Simulation summary

[LDA+SOC] hexagonal ZrPtGe [P-6m2]: density of states within about 0.2 eV of the Fermi level = 0.418 states/eV per atom, mean Fermi velocity = 4.965 10⁵ m/s
[r2SCAN] monoclinic Cu2MnSnOSe3 [Cm]: volume = 20.4 Å³/atom
[optPBE-vdW] TaNbP2 [Pmm2], +1.5% biaxial strain in the (010) plane: calculated band gap = 0.00 eV
[r²SCAN+rVV10] tetragonal FeCu2Pt [P4/mmm]: density of states within about 0.4 eV of the Fermi level = 0.561 states/eV per atom, spin polarisation near the Fermi level = -63.80 %, largest spin moment on one atom = 3.252 μB
[SCAN+rVV10] SrZnO2 [P3121]: mean electron effective mass = 0.37 m_e
[LDA] ScTaO4 [C2/c], -2.4% biaxial strain in the (001) plane: calculated smallest direct gap = 3.750 eV
[r2SCAN] orthorhombic Mn2InB2 [Cmmm]: lowest optical phonon at the zone centre (negative if imaginary) = 92.78 cm⁻¹
[PBEsol] tetragonal VNi2Si2 [I4/mmm]: volume = 12.1 Å³/atom
[HSE06] monoclinic MgCdZn2S3Se [Cm]: highest zone-centre vibration of the computed cell = 340.8 cm⁻¹, energy of mixing from Cd2Zn2S3Se and Mg2Zn2S3Se in the Cmm2 structure = 0.231 meV/atom
[PBEsol] Mg5S4Se [I4/mmm]: calculated band gap = 2.49 eV
[r²SCAN+D3(BJ)-ATM] hexagonal MoP [P-6m2], sheared by +0.75% between the [11-20] and [1-100] axes: density of states within about 0.2 eV of the Fermi level = 0.369 states/eV per atom, mean Fermi velocity = 6.451 10⁵ m/s, Drude plasma energy (mean over directions) = 5.534 eV, resistivity times mean free path, ρλ (mean over directions) = 11.44 10⁻¹⁶ Ω m², energy relative to the unstrained cell = 0.306 meV/atom, shear stress = 0.907 GPa
[HSE12s] cubic AlVO4 [F-43m]: calculated band gap = 5.30 eV
[PET-OMat-S (machine-learned potential)] monoclinic Pd5Sn [C2/m], (010) in-plane biaxial strain of +1.5% (remark: without LO-TO splitting): highest zone-center phonon frequency = 192 cm-1
[PET-OMat-S (machine-learned potential)] cubic ZrAuGa [F-43m]: bulk modulus = 120 GPa
[PBEsol] rhombohedral CsLaTe2 [R3m]: lowest optical phonon at the zone centre (negative if imaginary) = 49.31 cm⁻¹
[AFQMC] rock-salt CaO [Fm-3m]: cohesive energy = 5.520 eV/atom; vs observed: cohesive energy = 254 kcal/mol (six-coordinate structure)
[PET-OMat-S (machine-learned potential)] zinc-blende ZnSe [F-43m], +1.5% uniaxial strain along [001]: volume = 23.7 Å³/atom; vs observed: unstrained ZnSe (F-43m): volume = 22.76 Å³/atom (diffraction)
[PBEsol] cubic In3AlBi4 [P-43m]: bulk modulus = 37 GPa
[r2SCAN] spinel Zn2SiO4: density = 5.482 g/cm³, mean distance to the nearest neighbour = 1.785 Å, lattice constant a = 8.143 Å, mean distance from Si to its 4 nearest neighbours = 1.660 Å; vs observed: Zn2SiO4 (willemite, R-3): density = 4 g/cm³ (specific gravity of mineral)
[HSE03+SOC] monoclinic LuInF4 [C2/c]: calculated smallest direct gap = 3.643 eV
[r2SCAN] rhombohedral CoSnF6 [R-3]: calculated band gap = 1.93 eV
[r²SCAN+D3(BJ)] Cs2SnCl5I [I4mm]: formation energy = -1.76 eV/atom
[PET-OMat-S (machine-learned potential)] monoclinic Y2Se3 [C2/m], (001) in-plane biaxial strain of +3%: energy relative to the unstrained cell = 12.86 meV/atom, mean in-plane stress, positive in tension = 2.259 GPa
[PBEsol] tetragonal CsAgH2I4 [I422]: calculated smallest direct gap = 0.871 eV
[LDA] HfTi3N4Br4 [Pm] (remark: doubtful: it includes the strain energy of another functional's geometry): formation energy = -2.02 eV/atom
[PBEsol] Ca3MgSc2Ag6 [I4mm]: formation energy = -0.27 eV/atom
[r2SCAN] Y2Sc3In2N7 [R3m], -3% biaxial strain in the (0001) plane (remark: without LO-TO splitting): highest zone-center phonon frequency = 660 cm-1
[PBEsol] monoclinic Ca2NbO3 [C2/m]: formation energy = -2.51 eV/atom
[PBEsol] tetragonal SrCaLa4C2Sn2 [I4/mmm]: volume = 27.0 Å³/atom
[PBEsol] Rb4AuI3 [Cmmm]: formation energy = -1.24 eV/atom
[HSE06] monoclinic BaSn2O3 [C2/c]: calculated smallest direct gap = 2.269 eV
[HSEsol] cubic SrPdF6 [Fm-3m]: calculated band gap = 4.67 eV